Q: What does revPBE+D3 give for Ce15B8N25 in R-3c?
A: The cell volume per atom is 12.2 Å³ per atom.
In experiments on it, the volume is 13.38 Å³/atom (diffraction).